DFT results

We ran optB86b-vdW on fcc Au and found that its volume is 17.5 Å³/atom. Experiment gives it a volume of 16.88 Å³/atom (293 K, diffraction).
When orthorhombic AlGaN2 in Cmmm is calculated with vdW-DF3-opt2, the volume is 11.6 Å³/atom.
We ran HSEsol on tetragonal Au2Nb3 in I4/mmm (under 3 GPa pressure) and found that its volume is 17.1 Å³/atom. When Au2Nb3 (I4/mmm) at ambient pressure is measured, the volume is 17.34 Å³/atom (diffraction).
We ran r2SCAN meta-GGA on TaW2N3 in R32 and found that its volume is 10.4 Å³/atom.
When tetragonal Nb2WAl in P4/mmm is calculated with PET-OMAD-S (machine-learned potential), the volume is 16.6 Å³/atom.
We ran PET-OMat-S (machine-learned potential) on tetragonal Ta3CrMo2 in P4/mmm and found that its volume is 16.2 Å³/atom.
We ran MACE-MPA-0 (machine-learned potential) on tetragonal Fe2B in I4/mcm (at 8 GPa) and found that its volume is 8.7 Å³/atom. Experimentally, Fe2B (I4/mcm) at ambient pressure has a volume of 9.24 Å³/atom (diffraction).
When In4BN2Sb3 in R3m is calculated with r2SCAN+D3(BJ)-ATM, the volume is 22.4 Å³/atom.